compound, space group, theory, remark, mean atomic volume [A^3/atom], experimental value
3C-SiC, #216, PET-MAD-S 1.6 (machine-learned potential), -, 10, volume = 10.35 Å³/atom (diffraction)
RbW₂O₆, #227, DFT-PBE, -, 16, -
L10 FeNi, P4/mmm, SevenNet-0 (machine-learned potential), -, 11, volume = 11.49 Å³/atom (diffraction)
HfSn₂S₂Se₄, #8, SevenNet-l3i5+D3(BJ) (machine-learned potential), -, 24, -
CrB-type ZrSi, -, MACE-MPA-0 (machine-learned potential), -, 18, volume = 17.49 Å³/atom (diffraction)
ordered Mg₀.₇₅Zn₀.₂₅O, #221, MACE-MPA-0+D3(BJ) (machine-learned potential), -, 10, -
Pb₄C₃Ge, #156, PET-MAD-S 1.6 (machine-learned potential), -, 22, -
Pd₂Al, #62, DFT-PBE, -, 15, -
Rb2PtI6, Fm-3m, DFT-PBEsol, -, 39, volume = 39.20 Å³/atom (diffraction)
RbO, #71, DFT-r2SCAN, -, 22, -
BaSrZnWO₆, #216, MACE-MPA-0 (machine-learned potential), -, 14, -
Al3Ga2P4Sb, Cm, DFT-PBE, -, 22, -
Al₃SbAs₂, #156, DFT-PBEsol, doubtful, 25, -
wurtzite AlP, -, DFT-PBE, -, 21, -
ordered Sn₀.₂₅Ge₀.₅Si₀.₂₅O₂, #2, PBEsol+D3, -, 10, -
ordered Ga₀.₅Al₀.₃₇₅In₀.₁₂₅Sb, #156, MACE-MPA-0 (machine-learned potential), -, 31, -
ordered In₀.₅Ga₀.₅P, #8, PET-MAD-S 1.6 (machine-learned potential), -, 23, -
Hf₂TiVO₈, #2, PET-OMat-S (machine-learned potential), -, 12, -
Pb2SSe, R-3m, SevenNet-0 (machine-learned potential), -, 29, -
Mn₂ZrSnO₆, #146, DFT-PBE, not the ground state, 12, -
ordered Ga₀.₅Al₀.₅N, #8, PET-OMAD-S (machine-learned potential), -, 11, -
YNi₂B₂C, #139, DFT-PBEsol, -, 11, -
rock-salt CsCl, #225, DFT-r2SCAN, -, 43, volume = 43.24 Å³/atom (diffraction)
ordered SnAs₀.₇₅P₀.₂₅, #221, PBE+D3(BJ), -, 23, -